DFT results

| crystal | symmetry | case | method | remark | result | experiment |
|---|---|---|---|---|---|---|
| TaIrCu4 | F-43m | - | DFT-r2SCAN | - | ΔH_f -0.17 eV atom⁻¹ | - |
| CsZnP | P-6m2, #187 | -1.6% uniaxial strain parallel to [1-100] | DFT-r2SCAN | - | computed bandgap energy 1.02 eV | - |
| Na2AgTl3S6 | C2/m, #12 | +2.25% biaxial strain parallel to (001), zero out-of-plane strain | sX-LDA | - | computed bandgap energy 0.70 eV | - |
| Y5AgIn4 | P4/mmm | - | DFT (LDA) | - | density of electronic states g(E) within roughly 0.2 eV on either side of the Fermi level 0.754 states/eV per atom | - |
| CoNi3Cu4 | P4mm, #99 | - | MACE-MPA-0 (machine-learned potential) | without LO-TO splitting | highest-frequency Γ mode without LO–TO splitting 257 cm-1 | - |
| InAl4AsPSb3 | P1, #1 | P1 atomic arrangement with 80% mixed pairs | DFT (LDA) | doubtful: it includes the strain energy of another functional's geometry | ΔH_f -0.25 eV atom⁻¹ | - |
| alpha-tetrathiafulvalene (C6H4S4) | - | +1.5% biaxial strain parallel to (001), zero out-of-plane strain | HSE06+D3(BJ) | - | computed bandgap energy 2.27 eV | - |
| gamma′-trinickel aluminide | Pm-3m, #221 | -1.6% uniaxial strain parallel to [111] | DFT-PBEsol | - | cell volume per atom 10.8 Å³ per atom | - |
| La4As2SbBi | P2/m, #10 | - | DFT-r2SCAN | - | shortest bond length from As to its first coordination sphere 3.120 Å; maximum distance from As to its first-shell neighbors 3.138 Å | - |
| Zr2VS4Se2 | Cm | - | r2SCAN+D3(BJ) | - | ΔH_f -1.46 eV atom⁻¹ | - |
| V2NbSe4Te2 | P-6m2, #187 | - | rev-vdW-DF2 | - | density of electronic states g(E) within roughly 0.2 eV on either side of the Fermi level 0.803 states/eV per atom; degree of spin polarisation around E_F -22.75 %; largest local magnetic moment (spin contribution) 0.849 μ_B | - |
| Mg4PdHg2 | R-3m, #166 | - | HISS | - | density of electronic states g(E) within roughly 0.2 eV on either side of the Fermi level 0.268 states/eV per atom | - |
| CeVO4 | C2/c | on the lattice of CeNbO4 | DFT-PBEsol | - | net magnetization 0.17 μB/atom | - |
| YAg2Ga2 | I4/mmm, #139 | - | SCAN+rVV10 | - | cell volume per atom 19.1 Å³ per atom | - |
| Mn2C | Pnnm, #58 | +0.8% uniaxial strain parallel to [010] | MACE-MPA-0 (machine-learned potential) | - | strain energy per atom 0.370 meV atom⁻¹; uniaxial stress σ (positive in tension) 1.561 GPa | - |
| cinnabar (mercury sulfide) | P3221, #154 | +3% shear, axes [1-100] and [11-20] | PET-MAD-S 1.6+D3(BJ) (machine-learned potential) | - | strain energy per atom 0.957 meV atom⁻¹; σ_shear 0.440 GPa | - |
| MnTaMoIr | P-43m, #215 | - | rVV10 | - | compression modulus 221 GPa | - |
| W4MoGe3 | I4/mcm, #140 | - | DFT-HSE06 | - | cell volume per atom 14.9 Å³ per atom | - |
| A15 niobium-germanium | - | -1.5% biaxial strain parallel to (111), zero out-of-plane strain | MS2 | doubtful: the cells may differ in a second way, such as a distortion that only some of them made, so their differences needn't come from the stated change | density of electronic states g(E) within roughly 0.2 eV on either side of the Fermi level 1.290 states/eV per atom | - |
| In2Si2O7 (indium disilicate) | P21/c, #14 | - | MACE-MPA-0 (machine-learned potential) | - | ΔH_f -2.41 eV atom⁻¹ | - |
| K2MgCoH6 | P-3m1, #164 | - | DFT-PBEsol | - | softest optical mode frequency at q = 0 (negative if unstable) 97.26 cm-1 | - |
| Ti2RuSi2 | P4/mbm, #127 | -1.6% uniaxial strain parallel to [100] | DFT-r2SCAN | - | cell volume per atom 14.5 Å³ per atom | - |
| orthorhombic indium vanadate | - | +3% biaxial strain parallel to (001), zero out-of-plane strain | DFT-HSE06 | - | computed bandgap energy 4.57 eV | - |
| MnWC2 | P63/mmc | - | PBEsol+DMFT | - | long-time d-shell moment in the paramagnet (maximum over sites) 0.631 μ_B; max. d-shell μ_inst 2.026 μ_B; mass enhancement factor 1.654 | - |
| Y6Rh2Al5GaGe4 | Amm2, #38 | - | DFT-PBEsol | - | computed bandgap energy 0.00 eV | - |
| FeCo2Zn3 | Cmmm, #65 | - | BEEF-vdW | - | net magnetization 0.79 μB/atom | - |
| C12H14N4O6Cd | P-1 | - | r2SCAN+D3(BJ) | - | electron band mass 1.77 m0 | - |
| Ba4Ta2O9 | P63/m | at 12 GPa | DFT-r2SCAN | doubtful | electron band mass 1.12 m0 | - |
| B20-type manganese monogermanide | - | parallel spin configuration | AM05 | - | density of electronic states g(E) within roughly 0.2 eV on either side of the Fermi level 0.728 states/eV per atom; degree of spin polarisation around E_F 10.44 %; largest local magnetic moment (spin contribution) 1.867 μ_B | MnGe (B20 cubic, P213): ordered moment 1.83 μB (for Mn, 10 K, neutron powder diffraction) |
| LaAuZn2Si | Imm2, #44 | -2.4% uniaxial strain parallel to [100] | PET-MAD-S 1.6 (machine-learned potential) | - | cell volume per atom 18.9 Å³ per atom | - |
| Sr2AuCuP2 | P-6m2, #187 | constrained to the Sr2NiCuP2 lattice | DFT-r2SCAN | - | mean NN distance 2.582 Å; average Au-site bond length (3 nearest neighbors) 2.304 Å | - |
| Mg3Zn4Si2 | P-62m, #189 | - | r2SCAN+SOC | - | cell volume per atom 16.6 Å³ per atom | - |